Formula; Space group; Case; Method; Remark; Result; observed
ZnCdMg2O4; P4/mmm, #123; V_O⁰ center (next to 4 Mg and 2 Zn), 32 atoms per supercell; PBE+D4; -; "calculated largest spacing between adjacent energy levels near the Fermi level 1.481 eV; calculated HOMO-LUMO gap 1.481 eV"; -
willemite-II trisilicon tetranitride; -; O_i⁰ center, 28 atoms per supercell; GFN1-xTB (tight binding); -; "calculated largest spacing between adjacent energy levels near the Fermi level 3.879 eV; calculated HOMO-LUMO gap 3.879 eV"; undoped Si3N4 (amorphous): band gap 5.0 eV (stoichiometric)
Al6GaPAs6; P1, #1; V_Al⁰ center (site 6 of 6), 28 atoms per supercell; r2SCAN+D3(BJ); -; "calculated largest spacing between adjacent energy levels near the Fermi level 1.500 eV; calculated HOMO-LUMO gap 0.000 eV"; -
In4SbP3; P-43m; -; B3LYP; -; "calculated largest spacing between adjacent energy levels near the Fermi level 0.955 eV; calculated HOMO-LUMO gap 0.955 eV"; -
wurtzite zinc monosulfide; P6_3mc, #186; Au_Zn center, doped with 25% gold; PBEsol; -; "calculated largest spacing between adjacent energy levels near the Fermi level 0.566 eV; calculated HOMO-LUMO gap 0.000 eV"; undoped ZnS (2H, P63mc): band gap 3.91 eV (2 K, gap at Gamma)
Ga2TeSe; P63mc; neutral Te vacancy, 32-atom cell; r2SCAN+D3(BJ); -; "calculated largest spacing between adjacent energy levels near the Fermi level 0.235 eV; calculated HOMO-LUMO gap 0.235 eV"; GaTe0.5Se0.5 (alloy, monoclinic, C2/m): band gap 1.8 eV (nanostructure, photoluminescence)
Ag4Na4SeSTe2; I4mm, #107; -; HSE06; -; "calculated largest spacing between adjacent energy levels near the Fermi level 1.022 eV; calculated HOMO-LUMO gap 1.022 eV"; -
LuVS4; I41/amd; Mo substituting for V, 1 in 6; AM05; -; "calculated largest spacing between adjacent energy levels near the Fermi level 0.381 eV; calculated HOMO-LUMO gap 0.000 eV"; -
InAlGaScO6; R3, #146; -; HSEsol; -; "calculated largest spacing between adjacent energy levels near the Fermi level 4.986 eV; calculated HOMO-LUMO gap 4.986 eV"; -
zinc germanium dinitride; R-3m, #166; O_i⁰ center, 28 atoms per supercell; HSE06@PBE; -; "calculated largest spacing between adjacent energy levels near the Fermi level 2.766 eV; calculated HOMO-LUMO gap 2.766 eV"; undoped ZnGeN2 (Pna21): band gap 3.4 eV (photoluminescence)
SrSe; Fm-3m; neutral Sr vacancy, 32-atom cell; PBEsol+D3; doubtful: the moment doesn't fit the electron count, so bands are partly filled on this k-mesh; "calculated largest spacing between adjacent energy levels near the Fermi level 2.404 eV; calculated HOMO-LUMO gap 0.000 eV"; undoped SrSe (NaCl type, Fm-3m): band gap 3.81 eV (single crystal, 2 K, indirect, X conduction band to Γ valence band)
ZrHf3O8; Amm2, #38; V_O⁰ center (site 6 of 6), 24 atoms per supercell; PBEsol; -; "calculated largest spacing between adjacent energy levels near the Fermi level 2.780 eV; calculated HOMO-LUMO gap 1.141 eV"; -
GeSi2N4; Pm; C substituting for N (site 6 of 8), 1 in 16; HSE06@PBE; -; "calculated largest spacing between adjacent energy levels near the Fermi level 2.422 eV; calculated HOMO-LUMO gap 1.929 eV; total spin moment ms of the cell 1 μ_B; largest on-site spin moment 0.225 μ_B"; -
Zr2PbMgS6; Pm, #6; -; LDA; -; "calculated largest spacing between adjacent energy levels near the Fermi level 1.343 eV; calculated HOMO-LUMO gap 1.343 eV"; -
YScAl2N4; C2; Zr substituting for Sc (site 1 of 2), 1 in 4; PBEsol; -; "calculated largest spacing between adjacent energy levels near the Fermi level 0.727 eV; calculated HOMO-LUMO gap 0.000 eV"; -
AlGaIn5N7; R3m, #160; -; PBE0+D4; -; "calculated largest spacing between adjacent energy levels near the Fermi level 1.570 eV; calculated HOMO-LUMO gap 1.570 eV"; -
ditantalum pentoxide; Cmmm, #65; -; HSE06@PBE; -; "calculated largest spacing between adjacent energy levels near the Fermi level 3.943 eV; calculated HOMO-LUMO gap 3.943 eV"; Ta2O5 (phase not stated): band gap 4.0 eV (n-type)
Al2In3As5; R3m, #160; -; r2SCANh; -; "calculated largest spacing between adjacent energy levels near the Fermi level 1.171 eV; calculated HOMO-LUMO gap 1.171 eV"; -
AlGa2Sc2N5; R-3m, #166; -; HSE06; -; "calculated largest spacing between adjacent energy levels near the Fermi level 2.373 eV; calculated HOMO-LUMO gap 2.373 eV"; -
tungsten(IV) sulfide; -; 2D sheet; HSE06; -; "calculated largest spacing between adjacent energy levels near the Fermi level 2.297 eV; calculated HOMO-LUMO gap 2.297 eV"; -
Ag5PS4Cl2; Amm2, #38; Sb_S center (4-fold site), 1 of 12 replaced; r2SCAN; -; "calculated largest spacing between adjacent energy levels near the Fermi level 0.676 eV; calculated HOMO-LUMO gap 0.207 eV"; undoped Ag5PS4Cl2 (Amm2): band gap 2.71 eV (powder, UV-vis-NIR diffuse reflectance)
zinc gallium oxide; I4_1/amd, #141; In_Zn center, 1 of 4 replaced; PBEsol; -; "calculated largest spacing between adjacent energy levels near the Fermi level 1.850 eV; calculated HOMO-LUMO gap 0.000 eV"; -
Al5P4As; R3m, #160; V_P⁰ center (site 1 of 4), 30 atoms per supercell; HSE06+D3(BJ); doubtful; "calculated largest spacing between adjacent energy levels near the Fermi level 0.649 eV; total spin moment ms of the cell 1 μ_B"; -
TaK2SbO6; P4/mmm, #123; -; HSE06@PBE; -; "calculated largest spacing between adjacent energy levels near the Fermi level 2.418 eV; calculated HOMO-LUMO gap 2.418 eV"; -
PdSr2O3; Immm, #71; Pd_i⁰ center, 30 atoms per supercell; PBE0@PBE; -; "calculated largest spacing between adjacent energy levels near the Fermi level 1.782 eV; calculated HOMO-LUMO gap 1.782 eV"; -
Sn2Sr3O7; Cmcm, #63; -; HSE06; -; "calculated largest spacing between adjacent energy levels near the Fermi level 4.041 eV; calculated HOMO-LUMO gap 4.041 eV"; -
Al2B4PN5; C222, #21; -; PBEsol+D3; -; "calculated largest spacing between adjacent energy levels near the Fermi level 1.824 eV; calculated HOMO-LUMO gap 1.824 eV"; -
2H-MoTe2; P63/mmc; W substituting for Mo, under +1% of biaxial strain in the (0001) plane, 1 in 8; HSE06@PBE; -; "calculated largest spacing between adjacent energy levels near the Fermi level 1.055 eV; calculated HOMO-LUMO gap 1.055 eV"; undoped MoTe2 (2H, P63/mmc): band gap 0.88 eV (300 K, infrared measurement at ambient conditions)
1T-HfS2; P-3m1; under +3% of biaxial strain in the (0001) plane; PBE+D3(BJ); -; "calculated largest spacing between adjacent energy levels near the Fermi level 0.992 eV; calculated HOMO-LUMO gap 0.992 eV"; unstrained HfS2 (P-3m1): band gap 1.96 eV (indirect)
indium trifluoride; R-3c, #167; -; HSE06@PBE; -; "calculated largest spacing between adjacent energy levels near the Fermi level 6.357 eV; calculated HOMO-LUMO gap 6.357 eV"; band gap 8.2 eV
ZrSnS4; P3m1; Ga substituting for Sn, 1 in 4; PBE+D3(BJ); -; "calculated largest spacing between adjacent energy levels near the Fermi level 0.545 eV; calculated HOMO-LUMO gap 0.000 eV"; -
Mo3WS6Se2; Cm, #8; V_S⁰ center (site 2 of 6), 24 atoms per supercell; WC; -; "calculated largest spacing between adjacent energy levels near the Fermi level 0.286 eV; calculated HOMO-LUMO gap 0.286 eV"; -